Formula; Space group; Case; experiment; Theory; Remark; Result
Mg2CdO3 (magnesium cadmium oxide); P-3m1; cell parameters taken from Mg2ZnO3; -; DFT-PBEsol; -; "mean nearest-neighbour distance 2.078 Å; mean Cd-site bond distance (CN = 6) 2.256 Å"
Sr2HfZrO6 (strontium hafnium zirconium oxide); Pmm2; at 9 GPa; -; DFT (r2SCAN); doubtful; directional harmonic mean hole mass ⟨1/mh*⟩⁻¹ 1.203 m₀
AuBiH4 (gold bismuth hydride); Cmmm; -; -; PBE+D3(BJ); -; mean atomic volume 12.6 Å^3/atom
spinel Rh2CuSe4; -; -; band gap = 0 eV (a metal, no gap); DFT-PBE; -; calculated band gap 0.00 eV
gray antimony (Sb); -; +1.5% (0001) biaxial strain; -; WC; -; min. optical phonon freq. at Γ (imag. as negative) 74.21 1/cm
Cd2MgS2Se; P3m1; -; -; HSE06@PBE; -; calculated band gap 1.95 eV
ordered Ge2.5Si0.5N4; I-4; -; -; PET-OMat-S (machine-learned potential); -; bulk modulus B0 193 GPa
Ca2OI2; Cmmm; -; -; revPBE; doubtful; directional harmonic mean hole mass ⟨1/mh*⟩⁻¹ 0.518 m₀
WNb intermetallic; Pm-3m; at 16 GPa; -; DFT-PBEsol; without LO-TO splitting; highest optical phonon frequency at Γ 261 1/cm
SrNi2As2 (strontium nickel arsenide); I4/mmm; +2% (001) biaxial strain; -; PET-MAD-S 1.6 (machine-learned potential); without LO-TO splitting; highest optical phonon frequency at Γ 227 1/cm
ZrCr2N3; I4/mmm; -; -; DFT-PBEsol; not the ground state; heat of formation -0.90 eV atom⁻¹
Mn5Si3 (manganese silicide); P63/mcm; cell parameters taken from Nb5Si3; -; DFT-PBEsol; doubtful: the average over energy may be far from the value at the Fermi level itself, and can even change the other way; average DOS within approximately ±0.4 eV of the Fermi level 0.737 states/eV per atom
Ni3Fe intermetallic; I4/mmm; uniaxial strain ε = -0.75% along [110]; unstrained Ni3Fe (Pm-3m): volume = 11.14 Å³/atom (diffraction); DFT-PBE; -; mean atomic volume 11.1 Å^3/atom
MgZrBi2 intermetallic; R-3m; uniaxial strain ε = -0.5% along [0001]; -; DFT-PBE; -; calculated band gap 0.00 eV
Mg4Zn3O7 (magnesium zinc oxide); R3m; -; -; DFT-PBE; -; heat of formation -2.11 eV atom⁻¹
CdSnO3 (cadmium tin oxide); C2/m; -3.6% biaxial strain parallel to (001), zero out-of-plane strain; -; DFT-PBEsol; -; mean biaxial stress (tension positive) -10.14 GPa